Calculated properties

Calculations on La3CuPbSe7 (P63) with r2SCAN yield an electron effective mass of 0.45 electron masses.
With PBEsol+D3, we obtain for SrB2S4 (Cccm) a volume of 18 Å³ per atom. Experiment gives SrB2S4 (R-3) a volume of 21.93 Å³/atom (diffraction).
Calculations on Zr2Se3Te (C2/m) (+0.5% uniaxial strain along [010]) with HSE06+D3 yield a computed band gap of 0.5 eV.
With evGW0@r2SCAN, we obtain for SrGe2I6 (C2/m) (-1% isotropic strain within the (001) plane) a computed smallest direct gap of 3.615 eV.
With PBEsol, we obtain for Ir4Fe (C2/m) (P = 8 GPa) a volume of 13 Å³ per atom.
Calculations on magnesium zirconium trioxide (P4mm) with r2SCAN+rVV10 yield a volume of 14 Å³ per atom.
Calculations on W5Mo7 (P2/m) (ε_biax = +2% in the (001) plane, all other strains zero) with LDA (remark: doubtful) yield a density of states within about 0.4 eV of the Fermi level of 0.596 states/eV per atom.
Calculations on C6H8N2O2Se (P21/c) (on the lattice of C6H8N2O2S) with rVV10 yield a hole mass (harmonic mean over directions) of 3.962 m_e.
With PBEsol+DMFT, we obtain for D019 Fe3Ga (-3% isotropic strain within the (0001) plane) a computed band gap of 0.0 eV.
With PBEsol, we obtain for Cd2Pb3S3Se2 (Imm2) (using the Cd2Hg3S3Se2 cell parameters) an electron effective mass of 0.50 electron masses.
With LDA, we obtain for Re2MoSe4Te2 (P3m1) a density of states within about 0.2 eV of the Fermi level of 0.555 states/eV per atom.
With LDA, we obtain for Ti2Sn3S5Se5 (Cm) (remark: doubtful: it includes the strain energy of another functional's geometry) a formation energy of -0.7 eV per atom.
With LDA, we obtain for B4P3Sb (Amm2) a volume of 13 Å³ per atom.
With PET-OMat-S (machine-learned potential), we obtain for NbMo5W3 (Imm2) a lowest optical phonon at the zone centre (negative if imaginary) of 112.4 cm⁻¹.
With HSE06, we obtain for InAl4As4Sb (R3m) (ε_biax = +1% in the (0001) plane, all other strains zero) a mean distance to the nearest neighbour of 2.507 Å, a shortest distance from As to its first shell of neighbours of 2.454 Å and a longest distance from As to its first shell of neighbours of 2.651 Å.
Calculations on Ca3Ga3Si2SbO14 (P321) (+3% biaxial strain in the (0001) plane) with r2SCAN (remark: doubtful) yield a hole mass (harmonic mean over directions) of 3.331 m_e.
Calculations on SrPb2SnTe3S (Pm) (-2% uniaxial strain parallel to [100]) with HSE06 yield a lattice constant a of 7.751 Å, a lattice constant b of 4.506 Å, a lattice constant c of 7.999 Å, a density of 6.458 g/cm³, a mean distance to the nearest neighbour of 3.013 Å and a shortest distance from S to its first shell of neighbours of 2.798 Å.
With LDA, we obtain for WAlO4 (C2/m) (remark: doubtful) an electron effective mass of 3.20 electron masses.
Calculations on Y3CuAg2Sn3 (P-62m) (using the Y3CuAg2Al3 cell parameters) with PBEsol yield a density of states within about 0.2 eV of the Fermi level of 0.574 states/eV per atom.
With HSE06, we obtain for MgZnSe2 (Pmn21) a volume of 25 Å³ per atom.
With r2SCAN, we obtain for Y8ON (C2) a density of states within about 0.2 eV of the Fermi level of 1.305 states/eV per atom.
Calculations on Hf4C2AsSe (P-6m2) with r2SCAN yield a lattice constant a of 3.427 Å, a lattice constant c of 12.39 Å, a density of 11.75 g/cm³, a mean distance to the nearest neighbour of 2.418 Å, a shortest distance from Se to its first shell of neighbours of 2.761 Å and a longest distance from Se to its first shell of neighbours of 2.761 Å.
With r2SCAN, we obtain for In2CS (I-42d) a hole mass (harmonic mean over directions) of 0.216 m_e and a median energy of the optical transitions of 5.026 eV.
Calculations on Ba3Mg4La (P4/mmm) with HSE06 (remark: doubtful: it includes the strain energy of another functional's geometry) yield a formation energy of -0.1 eV per atom.
With r2SCAN, we obtain for AgCu2SbSe4 (I-42m) an elastic constant C33 of 74.24 GPa, an elastic constant C44 of 24.66 GPa, a Poisson's ratio (Hill average) of 0.359, a longitudinal speed of sound in a polycrystal of 3.828 km/s, a transverse speed of sound in a polycrystal of 1.797 km/s and an elastic Debye temperature of 208.3 K.
Calculations on Zn3Bi2 (P-3m1) with PBEsol yield a density of states within about 0.2 eV of the Fermi level of 0.366 states/eV per atom.
Calculations on ordered Ge0.5Si0.5O2 (Fdd2) (-1.5% uniaxial strain parallel to [001]) with PBEsol yield a volume of 15 Å³ per atom.
Calculations on Mo10B4AsP (I422) with HSE06 yield a computed band gap of 0.0 eV.
Calculations on C2N2 (Pbca) (-2% biaxial strain in the (001) plane) with HSE06+D3 yield a lattice constant a of 6.020 Å, a lattice constant b of 7.026 Å, a lattice constant c of 6.479 Å, a density of 1.261 g/cm³, a mean distance to the nearest neighbour of 1.153 Å and a shortest distance from N to its first shell of neighbours of 1.153 Å.
With LDA, we obtain for Sr12Si3GeO4 (Pm) (+3% uniaxial strain parallel to [001]) a computed band gap of 0.3 eV.
Calculations on Z-phase NbCrN (+1.6% isotropic strain within the (100) plane) with MN12-SX yield a density of states within about 0.2 eV of the Fermi level of 0.278 states/eV per atom.
With GAM, we obtain for orthorhombic Cu2MnGeSe4 a largest spin moment on one atom of 4.362 μB.